Calculated properties

MEAM (force field) run on hexagonal MnFe3 in P-6m2 finished: average volume per atom = 11.9 A^3/atom
DFT (PBEsol) run on orthorhombic Ag3CuCo2Sn2 in Amm2 finished: average volume per atom = 15.6 A^3/atom
PBE+D3(BJ) run on trigonal PtS2 in P-3m1, (0001) biaxial strain, ε_∥ = +2%, ε_⊥ = 0 finished: lowest optical-branch frequency at the BZ center (negative for an imaginary mode) = 286.0 cm^-1
r2SCAN meta-GGA run on cubic RuNi2Al in Fm-3m finished: density of states within about 0.2 eV of the Fermi energy = 0.903 states/eV per atom, mean magnitude of the group velocity on the Fermi surface = 3.086 10⁵ m/s, spin polarisation of the electronic states near the Fermi level = -43.69 %, largest atomic spin magnetic moment = 1.345 Bohr magnetons
r2SCAN meta-GGA run on wolframite InTaO4 in P2/c finished: lowest optical-branch frequency at the BZ center (negative for an imaginary mode) = 108.3 cm^-1
HSE06@PBE run on SnC in P63mc finished: computed minimum direct energy gap = 1.587 eV
DFT (PBE) run on monoclinic Zn6SSe5 in Cm finished: average nearest-neighbor distance at the 4-coordinate Zn site = 2.462 Å
DFT (PBEsol) run on IrPtSi2 in Pmc21 finished: distance from silicon to the furthest atom in its first coordination sphere = 2.808 Å
DFT (PBE) run on hexagonal RbAlSiO4 in P63, under uniaxial strain of -3% in the [11-20] direction (remark: doubtful) finished: direction-averaged hole mass m_h (harmonic mean) = 1.984 mₑ
r2SCAN meta-GGA run on CsBe2BO3F2 in R32, at 5 GPa finished: computed band gap E_g = 7.34 eV [expt.: CsBe2BO3F2 (R32) at ambient pressure: optical gap 8.23 eV (UV absorption edge)]
r²SCAN0 run on tetragonal Sr3HfTi2O9 in P4/mmm, at 8 GPa finished: computed minimum direct energy gap = 4.679 eV
EAM (force field) run on hexagonal FePt2Ni in P-6m2 finished: average volume per atom = 12.5 A^3/atom